First-principles data

When ZnEuGeS4 (space group Fddd) is calculated with HSEsol, the calculated minimum direct band gap is 1.00 eV. Experiment gives ZnEuGeS4 (orthorhombic, Fdd2) a band gap of 2.26 eV (single crystal).
When rock salt silver monobromide is calculated with HSE06, the calculated minimum direct band gap is 3.67 eV. Experiment gives AgBr (phase not stated) a smallest direct gap of 4.44 eV (4.2 K, exciton peak plus binding energy, optical absorption).
When potassium trihydrogen selenite (KH3Se2O6) (space group Pbcn) (structure relaxed with r2SCAN+rVV10) is calculated with HSE06 with spin-orbit coupling, the calculated minimum direct band gap is 6.07 eV. In experiments on it, the optical gap is 4.88 eV (single crystal, 293 K, optical absorption edge).
When tetragonal thallium indium telluride (space group I4/mcm) (structure relaxed with r2SCAN+rVV10) is calculated with HSE06 with spin-orbit coupling, the calculated minimum direct band gap is 0.87 eV.
We ran mTASK on Na6Si3OS8 (space group P21/c) (on the r2SCAN structure) and found that its calculated minimum direct band gap is 5.59 eV.
We ran PBE0 on beta-magnesium molybdate and found that its calculated minimum direct band gap is 6.21 eV. In the lab, MgMoO4 (C2/m) shows a band gap of 4.97 eV (single crystal, optical absorption edge).
When columbite nickel(II) niobate is calculated with vdW-DF3-opt2, the calculated minimum direct band gap is 1.26 eV. When it is measured, the band gap is 2.2 eV (columbite-type orthorhombic).
When Tl2Ba2CaCu2O8 (space group I4/mmm) is calculated with r2SCAN0, the calculated minimum direct band gap is 2.67 eV.
We ran rev-vdW-DF2 on SrZrO3 (space group Pnma) and found that its calculated minimum direct band gap is 3.80 eV.
When rock salt strontium monosulfide is calculated with vdW-DF-cx, the calculated minimum direct band gap is 2.87 eV. Experimentally, SrS (Fm-3m) has a smallest direct gap of 4.83 eV (NaCl structure, 2 K, at X).
We ran LC-ωPBE on beta-lithium metagallate (based on the r2SCAN crystal structure) and found that its calculated minimum direct band gap is 10.55 eV. In experiments on it, the band gap is 5.2 eV.
When LuCd4O10B3 (space group Cm) is calculated with HSE06+D3, the calculated minimum direct band gap is 3.97 eV.